Computed values

* MgZnO2 (Pmn21), (100) surface, 9.9 Å film: PBE0@PBE calculated Eg 4.55 eV; vs observed: MgZnO2 (alloy, P63mc): band gap = 4.5 eV (film)
* rhombohedral C (R-3m, rhombohedral), isolated sheet, thickness of 3 layers: rVV10 energy of cleavage 0.45 J m⁻²
* MoSTe, Bi_Te center in a sheet, site fraction 1/12: PBEsol cell length a 3.323 Å, thickness between the outermost atoms 3.570 Å, mean distance between the dopant and its 3 nearest neighbours 2.861 Å, per-atom area change ΔA/A0 0.578 %
* PdAuSn8 (C222), (010) surface, 17.3 Å film: LDA (remark: doubtful: it includes the strain energy of another functional's geometry) γ_surf 0.60 J m⁻²